Benchmark for LaIr2Si2 (P4/nmm)

### Superconducting temperature
| source | value | notes |
|---|---|---|
| PBEsol+SOC, by McMillan's formula | 1.2 K | calculated |
| r²SCAN, by Allen and Dynes formula | 2.9 K | calculated |
| r2SCAN | 2.4 K | calculated |
| PBEsol+SOC, by Allen and Dynes formula | 1.2 K | calculated |
| PBEsol+SOC | 1 K | calculated |
| r²SCAN, by McMillan's formula | 2.8 K | calculated |
| expt. | 1.56 K | - |
| expt. | 1.24 K | by heat capacity, on a polycrystal |

### Lattice constant c
| source | value | notes |
|---|---|---|
| PBEsol | 9.919 Å | calculated |
| r2SCAN | 9.994 Å | calculated |
| expt. | 9.938 Å | powder XRD |

### Band gap
| source | value | notes |
|---|---|---|
| SOGGA | 0.00 eV | calculated |
| optB88-vdW | 0.00 eV | calculated |
| PBE | 0.00 eV | calculated |
| r2SCAN | 0.00 eV | calculated |
| PBEsol | 0.00 eV | calculated |
| LDA | 0.00 eV | calculated |
| expt. | 0 eV | a metal, no gap |

### Lattice constant a
| source | value | notes |
|---|---|---|
| PBEsol | 4.174 Å | calculated |
| r2SCAN | 4.201 Å | calculated |
| expt. | 4.187 Å | powder XRD |